Calculated properties

| formula | space group | method | remark | E$_{form}$ [eV atom⁻¹] | experimental value |
|---|---|---|---|---|---|
| zirconium(IV) sulfide | I4$_1$/amd, no. 141 | MACE-MPA-0 (machine-learned potential) | - | -1.42 | ZrS2 (P-3m1): formation enthalpy -573 kJ/mol (powder, assessed value from the OECD NEA thermochemical review) |
| Nb$_2$TaRe | P2/m, no. 10 | revPBE | doubtful: it includes the strain energy of another functional's geometry | -0.15 | - |
| Mg$_3$PdCu$_8$ | P$\bar{4}$m2, no. 115 | PBEsol | - | -0.16 | - |
| CoZnAl | F$\bar{4}$3m, no. 216 | MACE-MPA-0 (machine-learned potential) | - | -0.03 | - |
| AgPdVF$_6$ | P31c, no. 159 | PBE+U | - | -2.13 | - |
| CoMnVS$_4$ | Imma, no. 74 | WC | doubtful: it includes the strain energy of another functional's geometry | -0.63 | - |
| Pd$_3$Pt$_3$Si$_2$ | Pmmm, no. 47 | PBE | doubtful: it includes the strain energy of another functional's geometry | -0.36 | - |
| Co$_2$NiSi$_6$ | C2/c, no. 15 | r2SCAN | doubtful: it includes the strain energy of another functional's geometry | -0.43 | - |